Cu2SiS2Te in Imm2 by r²SCAN → m_e* 0.29 mₑ
Ba2AgCuAs2 in P-6m2 by GGA-PBEsol → ΔE_f -0.77 eV per atom
Sc4In3N7 in R3m, -4.5% [0001] uniaxial strain, lateral dimensions fixed by BEEF-vdW → theoretical minimum direct energy gap 1.633 eV
TlVF6 in R-3m by rVV10 → ΔE_f -2.68 eV per atom
MgCd4SSe4 in Imm2 by r²SCAN → theoretical band gap E_g 1.39 eV
cubic BaFeO3 in Pm-3m by r²SCAN (remark: doubtful) → spin polarisation in the vicinity of the Fermi level 80.16 %
Al2Ga2TeSe2S in Pm by DFT-LDA → volume 24.8 Å3/atom
Mn in R-3m by HSE → density of states within about 0.2 eV of the Fermi energy 0.807 states/eV per atom, mean Fermi velocity ⟨v_F⟩ 3.654 10⁵ m/s
Zr3MnO in Pm-3m by AM05 → net magnetic moment μ 0.54 μ_B/atom
WMo3Se8 in P-6m2, [11-20] axis strained uniaxially by -1.5% by AK13 → theoretical band gap E_g 1.22 eV
Ti2Sn in P6_3/mmc, biaxially strained by -1.5% in the (0001) plane by r²SCAN-L → density of states within about 0.2 eV of the Fermi energy 0.549 states/eV per atom, strain energy per atom 8.914 meV atom⁻¹, mean in-plane normal stress in the tension-positive convention -4.855 GPa
isokite (CaMgPO4F) by r²SCAN+D4 (remark: without LO-TO splitting) → maximum zone-center phonon frequency (no LO-TO splitting) 1072 cm⁻¹
SiS2 in P3221 by r²SCAN (remark: without LO-TO splitting) → maximum zone-center phonon frequency (no LO-TO splitting) 544 cm⁻¹ [measured: SiS2 (bulk chain structure of edge-sharing tetrahedra, Ibam): highest zone-centre phonon 630 cm⁻¹ (Raman)]
Mg4STe3 in Cm, +2% (001) biaxial strain, out-of-plane dimension fixed by DFT-LDA → theoretical band gap E_g 1.79 eV
LaCo2Ga2 in I4/mmm by r²SCAN → ΔE_f -0.33 eV per atom
PbGe in C2/m, under an applied pressure of 2 GPa by HSE → volume 30.3 Å3/atom
ErPtBi in F-43m, biaxially strained by +1% in the (001) plane by HSEsol → net magnetic moment μ 1.00 μ_B/atom
Hf4Ge3C in Pm-3m by PET-OMAD-S (machine-learned potential) → Hill-averaged shear modulus G_H 79.06 GPa, E_Hill 199.4 GPa, frequency of the highest optical mode at Γ in the computed cell 273.1 cm⁻¹, Hill-averaged Poisson ratio 0.261, isotropic aggregate V_P 4.684 km/s, speed of sound (shear waves, polycrystal) 2.663 km/s
MgPb2SSe2 in Cmc21 by BLYP (remark: doubtful: it relaxed to a cell whose proportions differ from the given one's by over 8%) → ΔE_f -0.89 eV per atom
Pd3AgCu2 in P-3m1 by HISS → density of states within about 0.2 eV of the Fermi energy 0.267 states/eV per atom
Cu2ZnIn2Se3S2 in Cm by GGA-PBEsol → ΔE_f -0.50 eV per atom
AgMg2BO4 in I-42m by GGA-PBEsol → m_e* 0.36 mₑ
W3Mo5 in P4mm by GGA-PBEsol → Hill-averaged shear modulus G_H 133.7 GPa, E_Hill 348.7 GPa, elastic stiffness c11 508.7 GPa, elastic stiffness c12 192.4 GPa, elastic stiffness c13 189.9 GPa, elastic stiffness c33 509.8 GPa
2H beta-gallium selenide, biaxially strained by +1% in the (10-10) plane by rVV10 → strain energy per atom 1.036 meV atom⁻¹, mean in-plane normal stress in the tension-positive convention 0.624 GPa
Pb6CdTe7 in I4/mmm by PET-OMAD-S (machine-learned potential) → elastic stiffness c44 9.07 GPa, Hill-averaged Poisson ratio 0.292, isotropic aggregate V_P 2.898 km/s, speed of sound (shear waves, polycrystal) 1.571 km/s, Debye temperature from elastic constants 163.5 K
PtAu5 in C2/m by GGA-PBEsol → volume 16.6 Å3/atom
Ga2Al2N3As in Cmm2 by GGA-PBEsol (remark: without LO-TO splitting) → maximum zone-center phonon frequency (no LO-TO splitting) 571 cm⁻¹
Ba3SiSe5 in I4/mcm by GGA-PBEsol (remark: without LO-TO splitting) → maximum zone-center phonon frequency (no LO-TO splitting) 435 cm⁻¹
Ti2RuSi2 in Immm, biaxially strained by -0.8% in the (001) plane by PET-OMat-S (machine-learned potential) → strain energy per atom 2.565 meV atom⁻¹, mean in-plane normal stress in the tension-positive convention -3.551 GPa
MgBeZn2Te4 in R3m by HSE → frequency of the lowest Γ-point optical mode (negative values denote imaginary frequencies) 34.26 cm⁻¹
TiZn in Cmmm by DFT-LDA (remark: doubtful: it includes the strain energy of another functional's geometry) → ΔE_f -0.22 eV per atom
YAsTe in P4/nmm, under an applied pressure of 4.5 GPa by r²SCAN (remark: without LO-TO splitting) → maximum zone-center phonon frequency (no LO-TO splitting) 205 cm⁻¹